## AlGa2In3Se6, 2D slab
PBEsol results
remark: doubtful
electron affinity: 4.15 eV

## zinc-blende tin carbide(110) surface (space group F-43m), 7.2 Å film, hydrogen-capped
HSE06@PBE results
electron affinity: 2.15 eV

## cubic germanium dioxide (GeO2) (space group Pa-3), (001) facet, 4.8 Å film
PBEsol+D3 results
electron affinity: 6.39 eV

## orthorhombic calcium magnesium silicide (CaMgSi) (space group Pnma), (010) facet, 11.0 Å film
PBEsol results
electron affinity: 3.34 eV

## GaAlAs2 (space group Cm), (010) surface, 8.0 Å film
PBEsol results
electron affinity: 4.21 eV

## wurtzite GaN (space group P63mc), (10-10) surface, 5.5 Å film
LDA results
electron affinity: 3.96 eV
experiment: electron affinity 4.06 eV ((10-10) face, scanning tunnelling spectroscopy in vacuum)

## NaInO2 (space group R-3m), (10-10) surface, 5.7 Å film
PBE results
electron affinity: 5.05 eV

## trigonal GeSSe (space group P3m1), 2D slab, 3 layers
LAK results
remark: doubtful
electron affinity: 5.45 eV